Compound  Space group  Theory  Remark  Result  observed
HfGeSi₄N₈  I4̄  GFN1-xTB (tight binding)  doubtful: the cell is unstable against strain in DFT  isotropic shear modulus μ (Hill approximation) 60.84 GPa; E_VRH 163.3 GPa; Poisson's ratio (Voigt–Reuss–Hill average) 0.342; longitudinal acoustic velocity (polycrystalline average) 7.126 km/s; transverse wave speed cT in a polycrystalline solid 3.492 km/s; ΘD (elastic) 520.3 K  -
Al₂NP  P3m1  MACE-MPA-0 (machine-learned potential)  -  isotropic shear modulus μ (Hill approximation) 54.36 GPa; E_VRH 141.4 GPa; elastic modulus C11 175.2 GPa; elastic modulus C12 84.11 GPa; elastic modulus C13 74.50 GPa; elastic modulus C33 255.9 GPa  -
Y4CaCdSe8  F-43m  PET-MAD-S 1.6 (machine-learned potential)  -  isotropic shear modulus μ (Hill approximation) 14.36 GPa; E_VRH 39.45 GPa; maximum zone-centre phonon frequency ω_max of the modelled cell 226.7 1/cm; ΔE_mix vs. Fd3̄m Y₂CaSe₄ and Fd3̄m Y₂CdSe₄ 3.929 meV atom⁻¹; Poisson's ratio (Voigt–Reuss–Hill average) 0.373; longitudinal acoustic velocity (polycrystalline average) 3.959 km/s  -
Fe₂PtNi₉  P4/mmm  PET-OMat-S (machine-learned potential)  -  isotropic shear modulus μ (Hill approximation) 90.99 GPa; E_VRH 234.8 GPa; elastic modulus C11 260.0 GPa; elastic modulus C12 149.5 GPa; elastic modulus C13 149.0 GPa; elastic modulus C33 262.0 GPa  -
ordered AlP₀.₈As₀.₂  R3m  PET-OMAD-S+D3(BJ) (machine-learned potential)  -  isotropic shear modulus μ (Hill approximation) 40.92 GPa; E_VRH 105.6 GPa; elastic modulus C11 148.0 GPa; elastic modulus C12 57.34 GPa; elastic modulus C13 47.47 GPa; elastic modulus C33 156.7 GPa  -
InScGaAlO6  R3  DFT-LDA  -  isotropic shear modulus μ (Hill approximation) 95.26 GPa; E_VRH 248.9 GPa; elastic modulus C11 368.8 GPa; elastic modulus C12 173.8 GPa; elastic modulus C13 133.2 GPa; elastic modulus C33 321.2 GPa  -
LaSH  P4/nmm  PET-OMat-S (machine-learned potential)  -  isotropic shear modulus μ (Hill approximation) 43.16 GPa; E_VRH 108.7 GPa; elastic modulus C11 157.3 GPa; elastic modulus C12 56.33 GPa; elastic modulus C13 53.26 GPa; elastic modulus C33 79.28 GPa  -
LuScTaNbO₈  P2  DFT (PBE)  -  isotropic shear modulus μ (Hill approximation) 59.15 GPa; E_VRH 157.6 GPa; maximum zone-centre phonon frequency ω_max of the modelled cell 788.6 1/cm; ΔE_mix vs. P2 Sc₂TaNbO₈ and P2 Lu₂TaNbO₈ 7.041 meV atom⁻¹; Poisson's ratio (Voigt–Reuss–Hill average) 0.332; longitudinal acoustic velocity (polycrystalline average) 5.810 km/s  -
ordered In₀.₅Ga₀.₅AlO₃  Cm  MACE-MPA-0+D3(BJ) (machine-learned potential)  -  isotropic shear modulus μ (Hill approximation) 66.71 GPa; E_VRH 175.4 GPa  -
NiCo₂SiGe  P6̄m2  PET-OMat-S (machine-learned potential)  -  isotropic shear modulus μ (Hill approximation) 66.35 GPa; E_VRH 177.5 GPa; elastic modulus C11 270.1 GPa; elastic modulus C12 179.5 GPa; elastic modulus C13 109.8 GPa; elastic modulus C33 300.8 GPa  -
B2PN  P-4m2  DFT-LDA  -  isotropic shear modulus μ (Hill approximation) 222.6 GPa; E_VRH 510.8 GPa; elastic modulus C11 538.0 GPa; elastic modulus C12 41.45 GPa  -
In₂Ga₄Al₆As₃P₉  P1  GFN1-xTB (tight binding)  -  isotropic shear modulus μ (Hill approximation) 30.60 GPa; E_VRH 79.93 GPa; maximum zone-centre phonon frequency ω_max of the modelled cell 403.8 1/cm; Poisson's ratio (Voigt–Reuss–Hill average) 0.306; calculated Vickers hardness (empirical relation) 4.621 GPa; longitudinal acoustic velocity (polycrystalline average) 5.512 km/s  -
BiAsSb₂S₆  Cm  rVV10  -  isotropic shear modulus μ (Hill approximation) 9.60 GPa; E_VRH 25.49 GPa; maximum zone-centre phonon frequency ω_max of the modelled cell 311.2 1/cm; ΔE_mix vs. C2/m BiSbS₃ and C2/m AsSbS₃ 5.187 meV atom⁻¹; Poisson's ratio (Voigt–Reuss–Hill average) 0.328  -
Ag3Al4  I4/mmm  SevenNet-l3i5 (machine-learned potential)  -  isotropic shear modulus μ (Hill approximation) 19.67 GPa; E_VRH 55.02 GPa; elastic modulus C11 122.4 GPa; elastic modulus C12 74.63 GPa; elastic modulus C13 78.85 GPa; elastic modulus C33 107.5 GPa  -
BaPbSn₂O₆  Fm3̄m  DFT (PBEsol)  -  isotropic shear modulus μ (Hill approximation) 92.21 GPa; E_VRH 231.3 GPa; maximum zone-centre phonon frequency ω_max of the modelled cell 763.4 1/cm  -
CoNiSi₄  P4/mmm  GFN1-xTB (tight binding)  -  isotropic shear modulus μ (Hill approximation) 30.90 GPa; E_VRH 85.71 GPa; ΔE_mix vs. Fm3̄m NiSi₂ and Fm3̄m CoSi₂ -9.238 meV atom⁻¹  -
ordered Hg₀.₆Zn₀.₄Se₀.₂Te₀.₈  Cm  PET-OMat-S+D3(BJ) (machine-learned potential)  -  isotropic shear modulus μ (Hill approximation) 15.99 GPa; E_VRH 42.78 GPa; Poisson's ratio (Voigt–Reuss–Hill average) 0.337; longitudinal acoustic velocity (polycrystalline average) 3.032 km/s; transverse wave speed cT in a polycrystalline solid 1.502 km/s; ΘD (elastic) 159.8 K  -
ZrPtSi₂  Pmn2₁  MACE-MPA-0 (machine-learned potential)  -  isotropic shear modulus μ (Hill approximation) 44.47 GPa; E_VRH 121.4 GPa  -
zinc-blende BP  F-43m  optB88-vdW  -  isotropic shear modulus μ (Hill approximation) 163.9 GPa; E_VRH 366.0 GPa; elastic modulus C11 340.4 GPa; elastic modulus C12 68.19 GPa; elastic modulus C44 185.7 GPa; Poisson's ratio (Voigt–Reuss–Hill average) 0.116  shear modulus 136 GPa, Young's modulus 324 GPa, C11 315 GPa (cubic, single crystal, 298 K), C12 83 GPa (single crystal, picosecond interferometry at room temperature), C44 160 GPa (293 K), Poisson's ratio 0.19
ordered InP₀.₅Sb₀.₅  R3m  PET-OMAD-S (machine-learned potential)  -  isotropic shear modulus μ (Hill approximation) 21.45 GPa; E_VRH 56.28 GPa; elastic modulus C11 81.70 GPa; elastic modulus C12 32.83 GPa; elastic modulus C13 31.84 GPa; elastic modulus C33 93.11 GPa  -
Cd₃SSeTe  P3m1  PET-OMat-S (machine-learned potential)  -  isotropic shear modulus μ (Hill approximation) 13.67 GPa; E_VRH 37.05 GPa; elastic modulus C11 63.05 GPa; elastic modulus C12 35.67 GPa; elastic modulus C13 27.78 GPa; elastic modulus C33 75.44 GPa  -
GaAlS3  Cc  PET-MAD-S 1.6 (machine-learned potential)  -  isotropic shear modulus μ (Hill approximation) 25.32 GPa; E_VRH 61.89 GPa; Poisson's ratio (Voigt–Reuss–Hill average) 0.222; longitudinal acoustic velocity (polycrystalline average) 4.923 km/s; transverse wave speed cT in a polycrystalline solid 2.942 km/s; ΘD (elastic) 346.5 K  -
Sn4Te3S  Pm-3m  DFT (r2SCAN)  doubtful  isotropic shear modulus μ (Hill approximation) 30.05 GPa; E_VRH 74.16 GPa; Poisson's ratio (Voigt–Reuss–Hill average) 0.234; longitudinal acoustic velocity (polycrystalline average) 3.782 km/s; transverse wave speed cT in a polycrystalline solid 2.229 km/s; ΘD (elastic) 235.3 K  -
Sr₂Zr₂Ir₄Ga  C2/m  PET-OMat-S (machine-learned potential)  -  isotropic shear modulus μ (Hill approximation) 24.87 GPa; E_VRH 69.12 GPa  -